PBEsol run on MgZn3Te4 in Amm2, +1.5% biaxial strain in the (001) plane finished: volume = 29.6 Å³/atom
PBEsol run on TaNb4N5 in C2/m, monoclinic finished: volume = 10.5 Å³/atom
PBE run on PdNi3Ge4 in Pm finished: volume = 14.5 Å³/atom
CHGNet 0.3.0 (machine-learned potential) run on A7 elemental antimony (remark: doubtful: it relaxed to a cell whose proportions differ from the given one's by over 8%) finished: volume = 30.7 Å³/atom [lab value: volume 30.14 Å³/atom (diffraction)]